compound & symmetry & case & observed & theory & remark & result \\
\hline
CaTi2O5 & P42/mnm & no spin & - & DFT-r2SCAN & - & average volume per atom 11.5 Å³ per atom \\
CoSi(BO$_3$)$_2$ & R-3 & - & - & r2SCAN+U & the magnetic order is undecided & highest magnetic moment on any atom 2.66 μ_B; net magnetization 0.42 T; FM stabilisation energy against the most favourable competing order 0.0 meV per magnetic atom \\
CuCdNb$_4$Br$_4$F$_{24}$(011) & P-1 & - & - & r2SCAN+rVV10 & - & surface formation energy 0.18 J/m² \\
NiScAlS4 & P4122 & - & - & r2SCAN+rVV10 & - & formation energy -1.36 eV/atom \\
K$_2$O & P6$_3$/mmc & - & - & a fit to the RPA's screening (on r2SCAN's bands) & - & screening parameter μ 1.33 Å⁻¹ \\
CuZn$_2$FeO$_4$ & P-3m1 & - & - & DFT-r2SCAN & - & modulus of elasticity in shear 42 GPa; tensile modulus 115 GPa \\
MoSe$_4$ & P2$_1$ & - & - & r2SCAN+rVV10 & - & formation energy -0.42 eV/atom \\
PbYF$_7$ & P2$_1$ & reaction: cathode_Li & - & the RPA on a reaction (on r2SCAN's orbitals, with some energies from r2SCAN) & from its rivals & average discharge voltage to a 1.5 V cutoff vs. Li metal (RPA) 3.95 V \\
Ba$_3$Fe$_2$B$_4$C$_4$AsP & Aea2 & - & - & DFT-r2SCAN & - & mass per unit volume 5.15 g/cm3; atomization energy per atom 5.58 eV/atom; electronic DOS g(E$_F$) 0.076 per eV per atom \\
K4Ti5(CN2)10 & C2/m & u: 5.0, double counting: fixed, bands: r2scan, kelvin: 600 & - & r2SCAN+DMFT at 600 K with U = 5 eV and a fixed double counting & - & relative DMFT spectral weight of the magnetic ions at the poorer gap edge (taken as 0 for no gap or a gap set by a wide band) 0.00 % \\
Rb$_2$CuVO$_4$ & P2$_1$/c & - & - & DFT-r2SCAN & - & mass per unit volume 3.89 g/cm3; E$_{compound}$ − E$_{competing}$ phases 50 meV atom⁻¹; atomization energy per atom 4.72 eV/atom \\
Cs2AgInCl6 double perovskite & Fm-3m & (111) surface & - & DFT-r2SCAN & - & valence band maximum below the vacuum level 6.14 eV \\
Ni$_2$MoSe$_5$ & P3m1 & - & - & r2SCAN+rVV10 & - & average volume per atom 19.0 Å³ per atom \\
Tl$_4$Ag$_2$Hg$_5$Te$_8$ & P-1 & - & - & r2SCAN+rVV10 & - & modulus of elasticity in shear 11 GPa; tensile modulus 30 GPa \\
Li2Mn2GeO5 & Pnma & - & - & DFT-r2SCAN & - & average volume per atom 11.2 Å³ per atom \\
Mn$_2$FeS$_3$ & P4/nmm & - & - & DFT-PBEsol & - & bulk elastic modulus 44 GPa \\
Ta$_4$Ge & Cmmm & - & - & DFT-r2SCAN & - & net spin moment 0.00 μB per atom \\
SrWBS$_5$ & P1 & - & - & DFT-r2SCAN & - & net spin moment 0.00 μB per atom \\
La$_3$Sc$_2$AlO$_9$ & P-3c1 & - & - & DFT-HSE06 & - & theoretical E$_g$ 6.05 eV \\
CaCu$_3$Ge$_4$O$_{12}$ & Im-3 & - & ordered moment = 1.1 μB (polycrystal, for Cu, 5 K, SQUID saturation magnetization per Cu) & r2SCAN+U & - & highest magnetic moment on any atom 0.71 μ_B; net magnetization 0.19 T; FM stabilisation energy against the most favourable competing order 1 meV per magnetic atom \\
MgBe7S8 & C2 & - & - & diffusion Monte Carlo on cohesion (with LDA's fixed nodes) & - & DMC cohesive energy 4.33 eV/atom \\
MnP-type NiSi & - & - & formation enthalpy = -20.6 kcal/mol, or -0.447 eV/atom (298 K) & DFT-r2SCAN & - & formation energy -0.47 eV/atom \\
V4Ga3Ge & P4/mmm & - & - & DFT-PBEsol & - & theoretical E$_g$ 0.00 eV \\
CdBr$_2$Cl$_3$(1-12) & P-1 & - & - & r2SCAN+rVV10 & - & valence band maximum below the vacuum level 6.24 eV \\